BaB2O4 (space group R3c) by r²SCAN => highest phonon frequency 1557 cm-1, mean phonon frequency 561 cm-1, Debye temperature of the mean phonon frequency 1075 K, widest phonon gap 169 cm-1, zero point energy 104.2 meV/atom, isochoric specific heat at 298 K 0.477 J/(g K)
thortveitite-type In2Si2O7 by r²SCAN => highest phonon frequency 1214 cm-1, highest longitudinal phonon frequency at gamma 1214 cm-1, mean phonon frequency 458 cm-1, Debye temperature of the mean phonon frequency 878 K, widest phonon gap 146 cm-1, zero point energy 85.2 meV/atom
IrY2O6 (space group P2_1/c) by r²SCAN => highest phonon frequency 719 cm-1, mean phonon frequency 348 cm-1, Debye temperature of the mean phonon frequency 667 K, widest phonon gap 39 cm-1, zero point energy 64.7 meV/atom, isochoric specific heat at 298 K 0.372 J/(g K)
coesite (SiO2) (space group C2/c) by r²SCAN => highest phonon frequency 1264 cm-1, highest longitudinal phonon frequency at gamma 1264 cm-1, mean phonon frequency 567 cm-1, Debye temperature of the mean phonon frequency 1088 K, widest phonon gap 201 cm-1, zero point energy 105.5 meV/atom; vs lab value: Debye temperature 676 K (from elastic constants, from Voigt-Reuss-Hill speeds of measured elastic constants)
MnGdCsSe3 (space group Cmcm) by r2SCAN+rVV10 => highest phonon frequency 263 cm-1, highest longitudinal phonon frequency at gamma 263 cm-1, mean phonon frequency 122 cm-1, Debye temperature of the mean phonon frequency 234 K, widest phonon gap 10 cm-1, zero point energy 22.7 meV/atom
Co5Ge (space group Cmmm) by r²SCAN => highest phonon frequency 297 cm-1, mean phonon frequency 193 cm-1, Debye temperature of the mean phonon frequency 370 K, widest phonon gap 0 cm-1, zero point energy 35.9 meV/atom, isochoric specific heat at 298 K 0.377 J/(g K)
AgYBaTe2Se (space group Cmcm) by r2SCAN+rVV10 => highest phonon frequency 192 cm-1, highest longitudinal phonon frequency at gamma 192 cm-1, mean phonon frequency 104 cm-1, Debye temperature of the mean phonon frequency 199 K, widest phonon gap 0 cm-1, zero point energy 19.3 meV/atom
CaCuIn2 (space group Cmcm) by r²SCAN => highest phonon frequency 193 cm-1, mean phonon frequency 122 cm-1, Debye temperature of the mean phonon frequency 234 K, widest phonon gap 0 cm-1, zero point energy 22.7 meV/atom, isochoric specific heat at 298 K 0.290 J/(g K)